Calculated properties

Ta$_{2}$Zr$_{2}$Se$_{7}$Te (Pm) was studied in r²SCAN+D3(BJ), where its density equals 6.957 g/cc, its average nearest-neighbor distance equals 2.653 Å, its unit-cell edge length a equals 6.331 Å, its unit-cell parameter b equals 3.646 Å, its c equals 12.66 Å and its angle between the a and c axes of the conventional cell equals 90.05 deg.

Within GGA-PBEsol, rock-salt YSb (Fm-3m) is found to have a density of 6.115 g/cc, an average nearest-neighbor distance of 3.058 Å, a unit-cell edge length a of 6.116 Å and an average nearest-neighbor distance at the 6-coordinate Y site of 3.058 Å. In experiments on it, the density is 5.97 g/cm³ (cubic) and a = 6.165 Å (single crystal, 293 K, single-crystal X-ray diffraction).

AlMgCuSe$_{3}$ (Cm) was studied in HSE, where its density equals 4.179 g/cc, its average nearest-neighbor distance equals 2.415 Å, its unit-cell edge length a equals 13.38 Å, its unit-cell parameter b equals 4.018 Å, its c equals 5.756 Å and its angle between the a and c axes of the conventional cell equals 115.4 deg.

GaMn$_{4}$Si$_{3}$ (R3) was studied in r²SCAN, where its density equals 6.249 g/cc, its average nearest-neighbor distance equals 2.372 Å, its unit-cell edge length a equals 6.501 Å, its c equals 8.141 Å and its average nearest-neighbor distance at the 13-coordinate Si site equals 2.657 Å.